Crystal, Space group, System, Method, Remark, V/N [Å³/atom], expt.
Ga2In2As3Sb, P3m1, -, AM05, -, 27, -
Cr₄W₄Ta, "I4/mmm, #139", -, SevenNet-0 (machine-learned potential), -, 14, -
Co₃CuHf₂, "P6₃/mmc, #194", -, DFT-PBEsol, -, 13, -
Ni₅Ti, "P6₃/mmc, #194", -, PET-OMat-S (machine-learned potential), -, 12, -
Al₅Cu₃Pt₂, "P4/mmm, #123", +3.6% axial strain in the [110] direction, DFT-PBEsol, -, 14, -
C₅H₁₃Cl₃N₂Cd, "P2₁, #4", -, HSE06+D3, -, 11, -
K2TaNbO6, Cm, +2% uniaxial strain along [001], DFT-PBEsol, -, 13, -
InFe₄Ti, "F4̄3m, #216", (111) plane strained biaxially by +2.4%, DFT-PBEsol, doubtful, 13, -
NaBrF₂, "R3̄m, #166", P = 10 GPa, PBEsol+D3, -, 15, -
PdAg3Au3In5, P3m1, -, hybrid DFT (HSE06), -, 22, -
GaTl₃Ni₄Mn₄Nb₄, "P4̄3m, #215", -, DFT (r2SCAN), not the ground state; doubtful, 15, -
AuRuF₆, "P3̄1c, #163", -, DFT (r2SCAN), -, 15, -
Cd3Hg2S5, Imm2, -0.75% biaxial strain in the (001) plane, CHGNet 0.3.0+D3(BJ) (machine-learned potential), -, 26, -
Zr2AgNi3In2, P-4m2, -, PET-OMat-S (machine-learned potential), -, 17, -
Ni₂Pt₃Ti₅Ge₅, "C2, #5", P = 10 GPa, hybrid DFT (HSE06), -, 15, -
GaCd₂LiSe₃S, "Cm, #8", "ordering with Cm symmetry, 50% of pairs unlike", hybrid DFT (HSE06), -, 25, -
C₆H₆N₂O₄S, "Cc, #9", P = 1.5 GPa, r²SCAN+D3(BJ), -, 9, "C6H6N2O4S (Cc) at ambient pressure: volume 10.65 Å³/atom (291 K, diffraction)"
C₁₃H₁₀N₄O₅, "C2, #5", -, r²SCAN+D3(BJ), -, 10, "volume 9.89 Å³/atom (120 K, diffraction)"
SnZrS₂Se₂, "P3m1, #156", (0001) plane strained biaxially by +2.4%, rev-vdW-DF2, -, 25, -
SnSiTe3, P-31m, -1.5% biaxial strain in the (0001) plane, rev-vdW-DF2, -, 31, -
Zn₃CdO₄, "P4̄m2, #115", -, DFT (r2SCAN), -, 13, -
TaAg₂LiSe₄, "I4̄, #82", -4.5% axial strain in the [100] direction, DFT-PBEsol, -, 25, -
Ti5Cu6Al, Immm, -0.8% biaxial strain in the (010) plane, DFT-PBEsol, -, 14, -
OsMoTa₂, "Fm3̄m, #225", (111) plane strained biaxially by +3%, DFT (r2SCAN), -, 17, -